Computed values

Q: What does DD-r2SCANH give for orthorhombic lanthanum yttriate (Pnma) (+2.4% biaxial strain in the (001) plane, other dimensions held)?
A: The theoretical lowest direct bandgap is 7.260 eV.

When unstrained NaCoO2 (alpha, three-layer hexagonal cell, R-3m) is measured, the highest zone-centre phonon is 586.4 cm⁻¹ (powder, 300 K, Raman).
Task: estimate the DFT-PBEsol result for O3-type sodium cobalt oxide (+2% biaxial strain in the (0001) plane) (remark: without LO-TO splitting).
Answer: highest Γ-point phonon frequency 559 cm-1

Q: What does DFT (LDA) give for SbAlB2P4 (Pm)?
A: The theoretical electronic band gap is 0.00 eV.

In the lab, Mg2Ga (P-62c) shows a formation enthalpy of -35.1 kJ/mol (referred to solid Mg and solid Ga).
Task: estimate the PBEsol+D3 result for Mg2Ga (P-62m) (remark: doubtful: it includes the strain energy of another functional's geometry).
Answer: formation energy per atom -0.18 eV atom⁻¹

Task: estimate the PET-OMat-S (machine-learned potential) result for SnGe3S2Se2 (R3m).
Answer: wavenumber of the lowest-lying optical phonon at the Brillouin zone centre (negative if imaginary) 41.77 cm-1

Q: What does PBEsol+DMFT give for WTiO4 (Imm2)?
A: The largest local d moment surviving at long times in the paramagnet is 0.055 μ_B, the maximum instantaneous local moment of a d shell is 1.282 μ_B and the quasiparticle mass enhancement 1/Z is 1.048.

Task: estimate the DFT-PBEsol result for Ti2PtSi2 (Immm).
Answer: polycrystalline longitudinal sound velocity 6.274 km/s, transverse sound velocity v_t of the polycrystalline aggregate 3.510 km/s and Debye temperature Θ_D from the average sound velocity 474.5 K

Q: What does DFT-PBEsol give for CsLi2Bi (Pmmn)?
A: The formation energy per atom is -0.52 eV atom⁻¹.

Q: What does DFT-r2SCAN give for Mg3HgTe4 (P-43m)?
A: The isotropic Poisson ratio (VRH) is 0.341, the polycrystalline longitudinal sound velocity is 3.444 km/s, the transverse sound velocity v_t of the polycrystalline aggregate is 1.694 km/s and the Debye temperature Θ_D from the average sound velocity is 174.5 K.

Task: estimate the Stillinger-Weber (force field) result for ZnCdHg2SeTe3 (Pmm2).
Answer: bulk modulus K 49 GPa

Task: estimate the DFT-PBEsol result for wurtzite indium monophosphide (P6_3mc) (-2.4% uniaxial strain along [11-20]).
Answer: total energy per atom referenced to zero strain 4.143 meV/atom and axial stress under uniaxial loading (tensile positive) -2.191 GPa

Q: What does PET-OMat-S (machine-learned potential) give for CoNiB2 (Amm2)?
A: The polycrystalline shear modulus in the Voigt-Reuss-Hill approximation is 121.5 GPa, the E_VRH is 317.7 GPa, the isotropic Poisson ratio (VRH) is 0.308, the polycrystalline longitudinal sound velocity is 7.743 km/s, the transverse sound velocity v_t of the polycrystalline aggregate is 4.078 km/s and the Debye temperature Θ_D from the average sound velocity is 681.2 K.

Q: What does PBE0 give for Au2RuBr6 (R-3)?
A: The net magnetic moment μ is 0.22 μB/atom.

Task: estimate the r2SCAN+D3(BJ) result for MgIn2Se4 (magnesium indium selenide) (R-3m).
Answer: formation energy per atom -0.93 eV atom⁻¹

Task: estimate the DFT (LDA) result for Sr4Zn (Pm-3m) (remark: doubtful).
Answer: D(E) averaged from about 0.2 eV below to about 0.2 eV above E_F 1.487 states/eV per atom

Q: What does DFT-HSE06 give for Ga2Al2As2PSb (P2)?
A: The formation energy per atom is -0.45 eV atom⁻¹.

Task: estimate the DFT-PBEsol result for Zn4S2SeTe (I-42m).
Answer: Debye temperature Θ_D from the average sound velocity 288.3 K

Task: estimate the HSE12s result for In3AlAs4 (R3m) (+1.6% uniaxial strain along [11-20]).
Answer: theoretical electronic band gap 0.81 eV

Q: What does DFT-PBEsol give for Sc2RuAl (Fm-3m)?
A: The D(E) averaged from about 0.2 eV below to about 0.2 eV above E_F is 0.551 states/eV per atom, the mean magnitude of the group velocity on the Fermi surface is 4.671 10⁵ m/s, the polycrystalline shear modulus in the Voigt-Reuss-Hill approximation is 42.33 GPa, the E_VRH is 113.6 GPa, the single-crystal elastic constant C11 is 158.5 GPa and the single-crystal elastic constant C12 is 100.8 GPa.

Q: What does DFT-r2SCAN give for Mg2STe (I-42d) (at 2 GPa) (remark: without LO-TO splitting)?
A: The highest Γ-point phonon frequency is 357 cm-1.

Q: What does DFT-PBEsol give for RbK2NaBr4 (P2/m) (-1.5% biaxial strain in the (001) plane) (remark: without LO-TO splitting)?
A: The highest Γ-point phonon frequency is 150 cm-1.

When HfO2 (P21/c) is measured, the volume is 11.53 Å³/atom (diffraction).
Task: estimate the LDA+SOC result for HfO2 (P42/nmc).
Answer: atomic volume 10.5 Å^3/atom

Experimentally, PdSe2 (Pbca) at ambient pressure has a volume of 21.20 Å³/atom (diffraction).
Q: What does DFT-r2SCAN give for pyrite palladium diselenide (at 16 GPa)?
A: The atomic volume is 17.8 Å^3/atom.

Q: What does DFT-HSE06 give for Y3Cu2Ag (P4/mmm)?
A: The atomic volume is 22.3 Å^3/atom.